Calculated properties

formula  space group  case  theory  remark  result  experiment
yttrium orthoaluminate (YAlO3)  P21/m  -  LDA  -  calculated band gap 4.38 eV  -
LaNiSi2  R-3m  -  r²SCAN  -  electronic density of states near the Fermi level (within about 0.2 eV) 0.371 states/eV per atom; average v_F 5.559 10⁵ m/s; direction-averaged Drude plasma frequency 4.275 eV; unscreened plasma energy in the basal plane 4.498 eV; intraband plasma energy for polarisation parallel to the c axis 3.791 eV; ⟨ρλ⟩ (orientational average) 16.06 10⁻¹⁶ Ω m²  -
ordered Sr0.5Ca0.5AgGa  P-3m1  -  HSE  -  electronic density of states near the Fermi level (within about 0.2 eV) 0.499 states/eV per atom  -
SiWCN  P3m1  -  GGA-PBEsol  -  bulk modulus 262 GPa  -
ordered AlP0.5As0.5  P-4m2  (110)-plane biaxial strain: -3%, cell clamped out of plane  r2SCAN0  -  calculated band gap 2.80 eV  -
zinc-blende InSb  F-43m  +3.6% uniaxial strain along [110]  GGA-PBEsol  without LO-TO splitting  highest Γ-point phonon frequency 174 1/cm  unstrained InSb (zincblende, F-43m): highest zone-centre phonon = 179.6 cm⁻¹ (300 K, polarized micro-Raman)
dicopper tin trisulfide (Cu2SnS3)  Cc  -1% [001] uniaxial strain  r²SCAN  -  minimum optical phonon frequency ω_min at the Γ point (imaginary modes negative) 55.82 1/cm  -
In2Ga2Al3As7  R3m  -  GGA-PBEsol  doubtful  phonon thermal conductivity along the c-axis at 300 K 8.692 W/(m·K)  -
VTaNbC3  P-3m1  -  GGA-PBEsol  -  electronic density of states near the Fermi level (within about 0.4 eV) 0.411 states/eV per atom; VRH shear modulus G 219.4 GPa; E_VRH 537.0 GPa; elastic tensor component C11 601.2 GPa; elastic tensor component C12 172.3 GPa; elastic tensor component C13 201.2 GPa  -
MoCuZn2  P4/mmm  -  GGA-PBEsol  -  electronic density of states near the Fermi level (within about 0.2 eV) 0.314 states/eV per atom; average v_F 7.555 10⁵ m/s; VRH shear modulus G 47.46 GPa; E_VRH 130.0 GPa; elastic tensor component C11 299.4 GPa; elastic tensor component C12 76.48 GPa  -
ordered Sr0.5Ca0.5Br  R-3m  -  vdW-DF2  -  electronic density of states near the Fermi level (within about 0.2 eV) 0.617 states/eV per atom; average v_F 3.382 10⁵ m/s  -
Sr2Mg4Pt2SnPb  Amm2  -  HSE  -  formation energy -0.62 eV/atom  -
Al4N3P  P-43m  12 GPa  PET-OMat-S (machine-learned potential)  -  Tr(κ_L)/3 at 300 K 66.71 W/(m·K); lattice thermal conductivity (κ_xx + κ_yy + κ_zz)/3 at 300 K with one isotope per element 66.73 W/(m·K)  -
Zr2P2O  C2/m  -  MACE-MPA-0 (machine-learned potential)  -  volume 19.1 Å^3/atom  -
Sc3TiRh2  P4mm  -  LDA  -  formation energy -0.57 eV/atom  -
RbIn2BiI6  R3  -  HISS  without LO-TO splitting  highest Γ-point phonon frequency 111 1/cm  -